Calculated properties

Q: What does vdW-DF-C09 give for Ge2Sb2STe4 in R3m?
A: The CBM effective mass is 0.20 m_e.

Q: What does SevenNet-l3i5 (machine-learned potential) give for WC in Cmcm, No. 63?
A: The volume is 11.1 Å3/atom.
In experiments on WC (P-6m2), the volume is 10.32 Å³/atom (diffraction).

Task: estimate the DFT (PBEsol) result for ordered Cd0.25Zn0.75Se0.5Te0.5 in Pm, No. 6 (under 1 GPa pressure).
Answer: volume 25.9 Å3/atom

Task: estimate the DFT (PBEsol) result for W7Nb in P-4m2, No. 115 (+0.8% uniaxial deformation along [100]).
Answer: strain energy 1.403 meV/atom and tension-positive uniaxial stress 4.165 GPa

Q: What does vdW-DF-cx give for ordered In0.5Ga0.5S in P6_3mc, No. 186?
A: The volume is 23.9 Å3/atom.

Q: What does PET-OMat-S (machine-learned potential) give for HfVSi4 in Amm2, No. 38 ([100]–[010] shear strain: +2.25%)?
A: The strain energy is 2.520 meV/atom and the shear stress σs is 2.409 GPa.

Q: What does DFT (PBEsol) give for ZrWO5 in I4mm, No. 107 (under 1.5 GPa pressure)?
A: The unit cell dimension a is 5.290 angstrom, the lattice constant c is 9.635 angstrom, the D_calc is 4.373 g/cm³, the mean nearest-neighbour distance is 1.865 angstrom, the distance from zirconium to the closest atom in its first coordination shell is 1.999 angstrom and the maximum first-shell bond length around zirconium is 2.014 angstrom.

Q: What does DFT (PBEsol) give for GaInO3 in R3c, No. 161?
A: The orientationally averaged effective hole mass (harmonic average) is 1.521 m_e.

Q: What does DFT (PBE) give for Na2AuP in Cmcm?
A: The maximum first-shell bond length around phosphorus is 2.408 angstrom.

Task: estimate the MEAM (force field) result for FeCoNi2 in Pmm2 (+1% uniaxial strain along [001]).
Answer: strain energy 0.617 meV/atom and tension-positive uniaxial stress 1.732 GPa

Task: estimate the MACE-MPA-0 (machine-learned potential) result for Pb2NbSnO6 in P4/mmm, No. 123.
Answer: min. optical phonon freq. at Γ (imag. as negative) -83.13 cm⁻¹

Task: estimate the PBEsol+SOC result for a sheet of SnGeSe2 (+2% biaxial strain in its plane) (remark: doubtful).
Answer: ionisation energy 4.79 eV

Task: estimate the r2SCAN meta-GGA result for α-TiO in C2/m (+1% biaxial strain in the (001) plane).
Answer: unit cell dimension a 9.413 angstrom, lattice parameter b 4.178 angstrom, lattice constant c 5.806 angstrom, D_calc 4.871 g/cm³, mean nearest-neighbour distance 2.052 angstrom and distance from oxygen to the closest atom in its first coordination shell 1.984 angstrom
In experiments on TiO (monoclinic vacancy-ordered TiO, C2/m), a = 5.862, b = 4.143, c = 9.342 Å (A12/m1 setting, X-ray powder diffraction, on the paper's own axes). In experiments on unstrained TiO (α, monoclinic, C2/m), the density is 4.93 g/cm³ (theoretical density).

Q: What does DFT-LDA give for half-Heusler TaFeSb?
A: The volume is 16.7 Å3/atom.

Task: estimate the DFT (PBEsol) result for CsCl-type RbBr in Pm-3m, No. 221 (+0.75% uniaxial deformation along [110]).
Answer: strain energy 0.081 meV/atom and tension-positive uniaxial stress 0.161 GPa

Task: estimate the SCAN result for Ti2HfCN2 in I4/mmm, No. 139 (remark: doubtful: it includes the strain energy of another functional's geometry).
Answer: E_form -1.65 eV/atom